Tl3AsS3 (R3m), -1% biaxial strain in the (11-20) plane
functional: HSE06@PBE
calculated smallest direct gap: 1.202 eV

Sr2TiSnO6 (I4/m)
functional: PBEsol
calculated smallest direct gap: 2.866 eV

GeSiN2O (Cc), -1.5% biaxial strain in the (001) plane
functional: PBE0@PBE
calculated smallest direct gap: 6.187 eV

ordered GeCd0.5Zn0.5O2 (Pm)
functional: HSE06@PBE
calculated smallest direct gap: 1.647 eV

ZrPtS4, nanosheet, +1.6% uniaxial strain along the shortest lattice vector
functional: PBE
calculated smallest direct gap: 1.072 eV

MgZrO3 (C2/m)
functional: B3LYP
calculated smallest direct gap: 6.066 eV

ordered PbTi0.5Hf0.5O3 (Pmm2), ε_biax = -2% in the (001) plane
functional: GLLB-SC
calculated smallest direct gap: 3.904 eV

Zn2TeS (Cm)
functional: B3LYP
calculated smallest direct gap: 2.750 eV

Hf3S4Se2 (P-3m1), shear strain of +0.75% between the [0001] and [1-100] directions
functional: LDA
remark: doubtful: the gap is so narrow that the bands may be crossed or inverted
calculated smallest direct gap: 0.910 eV

ordered Sn0.125Si0.875C (Pm), shear strain of +6.75% between the [010] and [001] directions
functional: HSE06@PBE
calculated smallest direct gap: 2.458 eV

rock-salt PbSe (Fm-3m), at a pressure of 1.5 GPa
functional: GW (G₀W₀@PBE)
calculated smallest direct gap: 0.502 eV
expt.: PbSe (rocksalt, Fm-3m) at ambient pressure: smallest direct gap = 0.29 eV (300 K, direct)

LaYO3 (C2/m), ε_biax = -3% in the (001) plane
functional: HSE06@PBE
calculated smallest direct gap: 5.917 eV

RbCa4AsO3 (P-6m2), [0001] axis strained uniaxially by +0.8%
functional: HSE06@PBE
calculated smallest direct gap: 2.411 eV

GaAlO3 (R32)
functional: rSCAN
calculated smallest direct gap: 4.583 eV
expt.: GaAlO3 (alloy, R-3c): band gap = 6.45 eV (film, XPS energy-loss onset)

SrCd2As2 (P-3m1), [1-100] axis strained uniaxially by +1%
functional: PBEsol
remark: doubtful: the gap is so narrow that the bands may be crossed or inverted
calculated smallest direct gap: 0.145 eV

PbMg3S4 (R3m), at a pressure of 4 GPa
functional: HSE06
calculated smallest direct gap: 2.364 eV

greenockite (CdS)
functional: GW (G₀W₀@PBE)
calculated smallest direct gap: 2.233 eV
expt.: band gap = 2.4 eV (bulk)

Sn2NF (Pmn21), -3% uniaxial strain along [100], other dimensions held
functional: rev-vdW-DF2
remark: doubtful
calculated smallest direct gap: 0.384 eV

GaAl2P3 (C222), ε_biax = -2% in the (010) plane
functional: PBEsol
calculated smallest direct gap: 1.312 eV

ordered In0.5Al0.5P (P-4m2), [001] axis strained uniaxially by +1%
functional: PBEsol
calculated smallest direct gap: 1.641 eV
expt.: In0.5Al0.5P (zincblende random alloy, F-43m): smallest direct gap = 2.6 eV (film, low-temperature optical absorption)

BaSn3O4, nanosheet
functional: HSE06
calculated smallest direct gap: 2.397 eV

ordered Hf0.5Ti0.5O2 (I-4m2), under uniaxial strain of +2% in the [001] direction, other dimensions fixed
functional: PBE
calculated smallest direct gap: 2.462 eV

LiMg6GaO8 (P4/mmm), -1% uniaxial strain along [110]
functional: MS2
calculated smallest direct gap: 3.139 eV

InGaAl2O6 (Cm)
functional: HSE06@PBE
calculated smallest direct gap: 4.628 eV